First-principles data

ordered PbS₀.₅Se₀.₅ (R3̄m, no. 166) was studied in GGA-PBE, where its energy relative to the R3m phase equals -179.2 meV atom⁻¹.
Within LDA, WMoS4 (Pm) is found to have a cell volume per atom of 17.2 A^3/atom.
c-boron phosphide ([111] axis strained by -1.5%, remaining dimensions unchanged) was studied in GGA-PBEsol, where its strain energy equals 3.520 meV atom⁻¹ and its uniaxial normal stress (compression negative) equals -6.525 GPa.
GaIn₂BN₄ (Pm, no. 6) was studied in GGA-PBE, where its effective mass of electrons equals 0.15 m_0.
Within GGA-PBEsol, ordered Mg₀.₇₅Hg₀.₂₅F₂ (Pmmm, no. 47) is found to have a ⟨ε_∞⟩ of 2.317.
SrNbO3 (I4/mcm) was studied in GGA-PBE, where its cell volume per atom equals 13.3 A^3/atom. Experiment gives SrNbO3 (Pnma) a volume of 13.07 Å³/atom (diffraction).
Within r²SCAN, ordered Sn₀.₅Si₀.₅O₂ (C2/m, no. 12) (remark: doubtful) is found to have a hole effective mass (harmonic mean over directions) of 3.410 m_0.
Within PET-OMat-S (machine-learned potential), Zr₅CuSn₃ (P6₃/mcm, no. 193) is found to have a cell volume per atom of 21.3 A^3/atom.
paraelectric hexagonal ScMnO₃ was studied in GGA-PBEsol, where its net spin moment equals 0.75 Bohr magnetons per atom.
Within RPBE, PdFe (P4/mmm, no. 123) (keeping the NiFe lattice) is found to have a net spin moment of 1.57 Bohr magnetons per atom. When unstrained PdFe (disordered fcc, Fm-3m) is measured, the saturation moment per atom is 1.5 μB (298 K, atomically disordered).
ordered ScGa₀.₅Al₀.₅O₃ (P6̄m2, no. 187) was studied in SevenNet-l3i5 (machine-learned potential), where its cell volume per atom equals 11.0 A^3/atom.
Within GGA-PBEsol, TaMoN₂ (P3̄m1, no. 164) (ε_biax = -1.6% in the (101̄0) plane) is found to have a cell volume per atom of 10.0 A^3/atom.
gallium niobate (Cmmm, no. 65) was studied in MACE-MPA-0 (machine-learned potential), where its lowest ω_opt(Γ) (< 0 if imaginary) equals -57.00 1/cm.
Within SevenNet-l3i5 (machine-learned potential), TiMo (Cmmm, no. 65) ([010] axis strained by +1%, remaining dimensions unchanged) is found to have a lowest ω_opt(Γ) (< 0 if imaginary) of 105.7 1/cm.
Within Tersoff (force field), ordered Si₀.₅Ge₀.₅ (Cc, no. 9) (ε_biax = -1% in the (010) plane) is found to have a strain energy of 2.601 meV atom⁻¹ and a mean in-plane stress σ_∥ (positive = tensile) of -1.970 GPa.
Within rev-vdW-DF2, WReS4 (P-6m2) is found to have a near-Fermi-level density of states (DOS, window half-width ≈ 0.2 eV) of 0.575 states/eV per atom, a spin polarization around the Fermi energy of 12.04 % and a highest spin magnetic moment among all atomic sites of 0.313 μ_B.